Calculated properties

Compound; Space group; System; Functional; Remark; Result; experimental value
Cu1 Hf4 Rh1; P4/mmm; -; PET-MAD-S 1.6 (machine-learned potential); -; "elastic constant C44 75.19 GPa; Poisson's ratio (Hill average) 0.325; longitudinal speed of sound in a polycrystal 3.757 km/s; transverse speed of sound in a polycrystal 1.915 km/s; elastic Debye temperature 241.0 K"; -
BaCu2InS4; I222; -; HSE06; -; density of states within about 0.2 eV of the Fermi level 0.347 states/eV per atom; -
Br3 Cl2 Nb1 Rb2 Se1; Fmm2; -; r2SCAN+D3(BJ)-ATM; -; "mean electronic relative permittivity 3.625; long-wavelength refractive index (mean over directions) 1.904"; -
In3 La1 Pt1; I4mm; -; HSE06; -; lowest optical phonon at the zone centre (negative if imaginary) 36.25 cm⁻¹; -
Al1 S2 Se2 W1; Cmmm; -; SOGGA; -; "density of states within about 0.4 eV of the Fermi level 0.549 states/eV per atom; highest zone-centre vibration of the computed cell 432.1 cm⁻¹"; -
Hg1 Se2 Te2 Zn3; P3m1; +3% strain applied along the [11-20] axis; r²SCAN; doubtful: the gap is so narrow that the bands may be crossed or inverted; calculated smallest direct gap 0.082 eV; -
Cd1 Hg1 S3 Se1 Zn2; Pm; -; optB88-vdW; -; calculated band gap 0.47 eV; -
Nb1 Se1; P-6m2; in the NbS lattice; r²SCAN; -; "mean distance to the nearest neighbour 2.525 Å; mean distance from the Se site to its 6 nearest neighbours 2.525 Å"; -
Si2 Ta2 V1 Zr1; Cm; -; MACE-MPA-0 (machine-learned potential); -; "shear modulus (Hill average) 90.43 GPa; Young's modulus (Hill average) 232.9 GPa; Poisson's ratio (Hill average) 0.288; longitudinal speed of sound in a polycrystal 5.656 km/s; transverse speed of sound in a polycrystal 3.087 km/s; elastic Debye temperature 403.9 K"; -
Au1 Mg1 Se4 Zn2; I-42m; under biaxial strain of +2.4% in the (001) plane; HSE06; -; "density of states within about 0.2 eV of the Fermi level 0.605 states/eV per atom; energy relative to the unstrained cell 4.287 meV/atom; mean in-plane stress, positive in tension 1.075 GPa"; -
MgCaNi2P2; P-3m1; -; r2SCAN+rVV10; -; volume 15.1 Å³ per atom; -
CuSn2As3; Cc; -; PBEsol; without LO-TO splitting; highest zone-center phonon frequency 245 cm⁻¹; -
Nb4CN3; P-3m1; -; PBEsol; -; "elastic constant C33 671.4 GPa; elastic constant C44 180.7 GPa; Poisson's ratio (Hill average) 0.250; longitudinal speed of sound in a polycrystal 8.460 km/s; transverse speed of sound in a polycrystal 4.883 km/s; elastic Debye temperature 735.8 K"; -
kotulskite (PdTe); P63/mmc; under biaxial strain of +0.5% in the (0001) plane; TPSS; -; volume 21.8 Å³ per atom; unstrained PdTe (P63/mmc): volume 21.17 Å³/atom (diffraction)
Hf6 N2 O1; P-31m; pressurized to 5 GPa; PBEsol; -; density of states within about 0.2 eV of the Fermi level 0.662 states/eV per atom; -
O8 Pb2 Si1 Sn1; Cmmm; -; r2SCAN0; -; calculated smallest direct gap 2.294 eV; -